Computed values

Within PBEsol, ordered Co2Hf0.5Zr0.5Si2 (Cmmm) is found to have a V/N of 13.1 A^3/atom.
When unstrained SrZrO3 (Pnma) is measured, the volume is 13.79 Å³/atom (diffraction). tetragonal SrZrO3 (I4/mcm) (-0.8% uniaxial strain along [001]) was studied in MACE-MPA-0 (machine-learned potential), where its V/N equals 14.4 A^3/atom.
Ba3HfTi2O9 (P4/mmm) (at 3 GPa) was studied in PET-OMat-S (machine-learned potential), where its V/N equals 13.5 A^3/atom.
When Sn (I4/mmm) is measured, the volume is 29.51 Å³/atom (diffraction). Within PBE, body-centered tetragonal Sn (I4/mmm) (remark: doubtful) is found to have a V/N of 27.8 A^3/atom.
MoC (P3m1) was studied in r2SCAN, where its V/N equals 11.9 A^3/atom.
In experiments on MnB (Pnma), the volume is 8.58 Å³/atom (diffraction). FeB-type MnB (Pnma) was studied in PET-OMat-S (machine-learned potential), where its V/N equals 8.4 A^3/atom.
ordered GaSb0.75P0.25 (P-43m) was studied in PBEsol, where its V/N equals 26.2 A^3/atom.
Within PBE, CaGa5 (F-43m) is found to have a V/N of 20.6 A^3/atom.
In experiments on InN (P63mc), the volume is 15.39 Å³/atom (diffraction). Within AM05, wurtzite InN is found to have a V/N of 15.5 A^3/atom.
La2CuAl (P4/mmm) (-1% uniaxial strain along [001]) was studied in PBE, where its V/N equals 25.9 A^3/atom.
When unstrained Cu2ZnSnSe4 (I-42m) is measured, the volume is 22.93 Å³/atom (diffraction). Within MACE-MPA-0 (machine-learned potential), Cu2ZnSnSe4 (I-42m) (+1.5% biaxial strain in the (001) plane) is found to have a V/N of 24.2 A^3/atom.
Co2PdSi6 (P-3m1) was studied in PBEsol, where its V/N equals 13.5 A^3/atom.
Within RPBE, La2CdSi (Amm2) is found to have a V/N of 30.0 A^3/atom.
NbWS4 (P-6m2) (+0.5% biaxial strain in the (0001) plane) was studied in GFN1-xTB (tight binding), where its V/N equals 16.9 A^3/atom.
Experiment gives Cu3SbSe4 (I-42m) at ambient pressure a volume of 22.59 Å³/atom (diffraction). Cu3SbSe4 (R3m) (at 4.5 GPa) was studied in PET-MAD-S 1.6 (machine-learned potential), where its V/N equals 21.2 A^3/atom.
In the lab, unstrained LaScO3 (Pnma) shows a volume of 13.31 Å³/atom (diffraction). LaScO3 (C2/m) (-0.5% biaxial strain in the (100) plane) was studied in PBEsol, where its V/N equals 15.9 A^3/atom.
In experiments on KNi2Se2 (I4/mmm), the volume is 20.49 Å³/atom (diffraction). KNi2Se2 (I4/mmm) was studied in r2SCAN, where its V/N equals 19.9 A^3/atom.
HfV3O8 (Pmmm) was studied in PBEsol, where its V/N equals 10.5 A^3/atom.
Within optB88-vdW, TaVMo (P3m1) is found to have a V/N of 15.8 A^3/atom.
Ca2TiVO6 (P4/mmm) was studied in SevenNet-l3i5 (machine-learned potential), where its V/N equals 11.6 A^3/atom.
CdHgPCl (P3m1) was studied in PBE, where its V/N equals 29.6 A^3/atom.
Experimentally, Li2RhAl (F-43m) has a volume of 13.57 Å³/atom (diffraction). Within PET-MAD-S 1.6 (machine-learned potential), Li2RhAl (F-43m) is found to have a V/N of 13.2 A^3/atom.
ordered Al0.75In0.25N (Pm-3m) (-2% uniaxial strain along [110]) was studied in LDA, where its V/N equals 9.3 A^3/atom.
Ge3As4 (P6_3/m) was studied in r2SCAN, where its V/N equals 27.0 A^3/atom.